Simulation summary

PBE+D3(BJ) predicts that rhombohedral antimony selenide has a density of 6.074 g/cm³, a mean distance to the nearest neighbour of 2.836 Å, a lattice constant a of 4.024 Å, a lattice constant c of 28.10 Å and a mean distance from the Sb site to its 6 nearest neighbours of 2.889 Å. When Sb2Se3 (R-3m) is measured, a = 4.02 Å (film, 15 nm, RHEED). When Sb2Se3 (orthorhombic, Pnma) is measured, the density is 5.81 g/cm³ (298 K).

DFT (PBE) predicts that wurtzite aluminum antimonide (space group P6_3mc) has a density of 4.083 g/cm³, a mean distance to the nearest neighbour of 2.696 Å, a lattice constant a of 4.394 Å, a lattice constant c of 7.234 Å and a mean distance from the Al site to its 4 nearest neighbours of 2.698 Å. When AlSb (zincblende, F-43m) is measured, the density is 4.22 g/cm³.

r2SCAN meta-GGA gives ZrVSi4 (space group P2) a density of 4.830 g/cm³, a mean distance to the nearest neighbour of 2.537 Å, a lattice constant a of 4.787 Å, a lattice constant b of 6.605 Å, a lattice constant c of 8.302 Å and a β of the conventional cell of 90.86 °.

DFT (PBEsol) gives Sr2InNbS6 (space group Pmm2) a density of 3.811 g/cm³, a mean distance to the nearest neighbour of 2.505 Å, a lattice constant a of 4.575 Å, a lattice constant b of 8.393 Å, a lattice constant c of 6.530 Å and a mean distance from the Nb site to its 5 nearest neighbours of 2.341 Å.

DFT (PBEsol) gives RbAlBr4 (space group P2_1/c) a density of 3.904 g/cm³, a mean distance to the nearest neighbour of 2.602 Å, a lattice constant a of 7.984 Å, a lattice constant b of 6.897 Å, a lattice constant c of 6.722 Å and a β of the conventional cell of 96.77 °.

DFT (PBEsol) gives Hf2MoN3 (space group I4/mmm) a density of 12.52 g/cm³, a mean distance to the nearest neighbour of 2.163 Å, a lattice constant a of 3.132 Å, a lattice constant c of 13.39 Å and a mean distance from the Mo site to its 6 nearest neighbours of 2.238 Å.

DFT (PBEsol) predicts that PbIn9 (space group C2) has a density of 7.876 g/cm³, a mean distance to the nearest neighbour of 3.150 Å, a lattice constant a of 9.011 Å, a lattice constant b of 11.10 Å, a lattice constant c of 5.425 Å and a β of the conventional cell of 105.4 °.

DFT (PBE) gives YZn3C2 (space group P6/mmm) a density of 6.476 g/cm³, a mean distance to the nearest neighbour of 2.380 Å, a lattice constant a of 5.241 Å, a lattice constant c of 3.332 Å and a mean distance from the Y site to its 20 nearest neighbours of 3.104 Å.

DFT (PBE) gives HfNbSiGeO8 (space group Cm) a density of 5.804 g/cm³, a mean distance to the nearest neighbour of 1.873 Å, a lattice constant a of 10.65 Å, a lattice constant b of 3.827 Å, a lattice constant c of 7.519 Å and a β of the conventional cell of 110.9 °.

DFT (PBEsol) predicts that SnCdS2 (space group P4/mmm) has a density of 5.685 g/cm³, a mean distance to the nearest neighbour of 2.778 Å, a lattice constant a of 3.940 Å, a lattice constant c of 5.555 Å and a mean distance from the S site to its 6 nearest neighbours of 2.783 Å.

r2SCAN meta-GGA predicts that YIn4N5 (space group C2/m) has a density of 7.877 g/cm³, a mean distance to the nearest neighbour of 2.302 Å, a lattice constant a of 11.00 Å, a lattice constant b of 3.349 Å, a lattice constant c of 8.123 Å and a β of the conventional cell of 119.4 °.

DFT (PBE) predicts that AgCu2In (space group P4/mmm) has a density of 9.122 g/cm³, a mean distance to the nearest neighbour of 2.764 Å, a lattice constant a of 4.227 Å, a lattice constant c of 3.563 Å and a mean distance from the In site to its 12 nearest neighbours of 2.839 Å.